Calculated properties

Calculations on Pb2AlTaO6 (space group P4/mmm) with DFT-r2SCAN yield a volume per atom of 12.1 A^3/atom.

Calculations on ZrTa3Si8 (space group Amm2) with DFT-PBEsol yield a volume per atom of 15.2 A^3/atom.

With DFT-PBEsol, we obtain for Ba2LaNbO6 (space group Fm-3m) a volume per atom of 16.2 A^3/atom. Experimentally, Ba2LaNbO6 (C2/m) has a volume of 15.61 Å³/atom (300 K, diffraction).

Calculations on orthorhombic MnZnO₂ (space group Pmc2₁, orthorhombic) (-3% biaxial strain parallel to (001)) with optB88-vdW yield a volume per atom of 12.5 A^3/atom.

With DFT-PBEsol, we obtain for cubic YPb₃ (space group Pm-3m, cubic) a volume per atom of 27.8 A^3/atom. In experiments on it, the volume is 28.05 Å³/atom (diffraction).

Calculations on cubic V₃CdN (space group Pm-3m, cubic) with DFT-PBE yield a volume per atom of 13.0 A^3/atom.

With DFT-PBE, we obtain for anti-Th3P4-type La₄Sb₃ a volume per atom of 32.7 A^3/atom. In the lab, La4Sb3 (I-43d) shows a volume of 31.89 Å³/atom (diffraction).

Calculations on bcc Sb with DFT (LDA) yield a volume per atom of 26.4 A^3/atom. In the lab, Sb (R-3m) shows a volume of 29.99 Å³/atom (78 K, diffraction).

Calculations on monoclinic ordered Ga₀.₅Al₀.₅Sb (space group Cm, monoclinic) with DFT-PBE yield a volume per atom of 24.0 A^3/atom.

With DFT (LDA), we obtain for hcp Au (space group P6₃/mmc, hexagonal) a volume per atom of 16.6 A^3/atom. In the lab, it shows a volume of 17.77 Å³/atom (diffraction).

With rVV10, we obtain for Bi5SbSe2Te7 (space group P3m1) (+1% biaxial strain in the (0001) plane) a volume per atom of 34.6 A^3/atom.

With DFT-PBEsol, we obtain for Ti2PtAu (space group P4/mmm) a volume per atom of 15.7 A^3/atom.